{"formula": "Ba3Mg2Cu2As4", "sg": "P-3m1", "xc": "r²SCAN", "calculated density [g/cm³]": 5.170, "average distance from each atom to its closest neighbor [Å]": 2.812, "lattice constant a [Å]": 4.405, "c-axis lattice parameter [Å]": 16.96, "first-shell ⟨d⟩ at the As site [Å]": 2.621}
{"formula": "WV2Ge2Si4", "sg": "C2/m", "xc": "r²SCAN", "calculated density [g/cm³]": 7.436, "average distance from each atom to its closest neighbor [Å]": 2.562, "lattice constant a [Å]": 12.39, "b lattice parameter [Å]": 3.208, "c-axis lattice parameter [Å]": 7.883, "lattice angle β of the conventional cell [degrees]": 129.2}
{"formula": "Ir4Rh4Zn4Al3Ga", "sg": "P-42m", "xc": "r²SCAN", "calculated density [g/cm³]": 12.37, "average distance from each atom to its closest neighbor [Å]": 2.576, "lattice constant a [Å]": 5.978, "c-axis lattice parameter [Å]": 5.985, "average distance from the Ga site to its 14 nearest neighbors [Å]": 2.758}
{"formula": "Pb2PtO2F2", "sg": "I4/mmm", "xc": "r²SCAN", "calculated density [g/cm³]": 10.20, "average distance from each atom to its closest neighbor [Å]": 2.327, "lattice constant a [Å]": 4.089, "c-axis lattice parameter [Å]": 13.24, "average distance from the Pb site to its 8 nearest neighbors [Å]": 2.633}
{"formula": "SeO", "sg": "Ama2", "xc": "r2SCAN+D3(BJ)", "calculated density [g/cm³]": 4.550, "average distance from each atom to its closest neighbor [Å]": 1.656, "lattice constant a [Å]": 3.721, "b lattice parameter [Å]": 4.851, "c-axis lattice parameter [Å]": 7.683, "first-shell ⟨d⟩ at the O site [Å]": 1.656}
{"formula": "Zr3Co3Zn2Hg", "sg": "Amm2", "case": "Amm2 order with 50% unlike pairs", "xc": "r²SCAN", "calculated density [g/cm³]": 8.929, "average distance from each atom to its closest neighbor [Å]": 2.592, "lattice constant a [Å]": 6.595, "b lattice parameter [Å]": 12.33, "c-axis lattice parameter [Å]": 7.151}
{"formula": "zinc-blende aluminium arsenide", "case": "-3% biaxial strain in the (001) plane", "xc": "GGA-PBEsol", "calculated density [g/cm³]": 3.811, "average distance from each atom to its closest neighbor [Å]": 2.436, "shortest center-to-vertex distance in the As coordination polyhedron [Å]": 2.436, "longest As bond length in the first coordination shell [Å]": 2.436, "ε⊥ (normal to the (001) plane) [%]": 2.933, "lab value": "unstrained AlAs (F-43m): density 3.7 g/cm³"}
{"formula": "Mn2CoMg", "sg": "F-43m", "xc": "GGA-PBEsol", "remark": "not the ground state", "calculated density [g/cm³]": 6.166, "average distance from each atom to its closest neighbor [Å]": 2.566, "lattice constant a [Å]": 5.925, "average distance from the Mg site to its 8 nearest neighbors [Å]": 2.566}
{"formula": "elemental phosphorus (P)", "sg": "Immm", "case": "at 4 GPa", "xc": "r2SCAN+D3(BJ)", "calculated density [g/cm³]": 3.730, "average distance from each atom to its closest neighbor [Å]": 2.291, "first-shell ⟨d⟩ at the P site [Å]": 2.291, "lab value": "P (α white, I-43m) at ambient pressure: density 1.83 g/cm³ (293 K)"}
{"formula": "LaAu4Sn", "sg": "F-43m", "xc": "r²SCAN", "calculated density [g/cm³]": 13.40, "average distance from each atom to its closest neighbor [Å]": 3.001, "lattice constant a [Å]": 8.033, "average distance from the La site to its 16 nearest neighbors [Å]": 3.368}
{"formula": "Ba3SiSe", "sg": "Imma", "xc": "r²SCAN", "calculated density [g/cm³]": 3.955, "average distance from each atom to its closest neighbor [Å]": 3.171, "lattice constant a [Å]": 8.486, "b lattice parameter [Å]": 12.60, "c-axis lattice parameter [Å]": 8.153, "average distance from the Se site to its 6 nearest neighbors [Å]": 3.224}
{"formula": "NbAg4", "sg": "R-3m", "xc": "r²SCAN", "calculated density [g/cm³]": 10.01, "average distance from each atom to its closest neighbor [Å]": 2.873, "lattice constant a [Å]": 2.873, "c-axis lattice parameter [Å]": 36.48, "average distance from the Ag site to its 12 nearest neighbors [Å]": 2.904}
{"formula": "CdGeS2", "sg": "P4/mmm", "xc": "r²SCAN", "calculated density [g/cm³]": 5.172, "average distance from each atom to its closest neighbor [Å]": 2.713, "lattice constant a [Å]": 3.840, "c-axis lattice parameter [Å]": 5.425, "average distance from the Cd site to its 6 nearest neighbors [Å]": 2.714}
{"formula": "Co2Sn", "sg": "P6_3/mmc", "xc": "r²SCAN", "calculated density [g/cm³]": 9.520, "average distance from each atom to its closest neighbor [Å]": 2.514, "lattice constant a [Å]": 4.310, "c-axis lattice parameter [Å]": 5.129, "average distance from the Sn site to its 11 nearest neighbors [Å]": 2.672, "lab value": "a = 4.109, c = 5.18 Å (diffraction)"}
{"formula": "La3Al15Zr5O37", "sg": "Cc", "xc": "HSE", "calculated density [g/cm³]": 4.671, "average distance from each atom to its closest neighbor [Å]": 1.858, "lattice constant a [Å]": 23.09, "b lattice parameter [Å]": 11.61, "c-axis lattice parameter [Å]": 10.00, "lattice angle β of the conventional cell [degrees]": 97.27}
{"formula": "PtAgBr6", "sg": "C2/m", "xc": "r2SCAN+D3(BJ)", "calculated density [g/cm³]": 5.611, "average distance from each atom to its closest neighbor [Å]": 2.507, "lattice constant a [Å]": 6.568, "b lattice parameter [Å]": 10.78, "c-axis lattice parameter [Å]": 6.742, "lattice angle β of the conventional cell [degrees]": 104.0}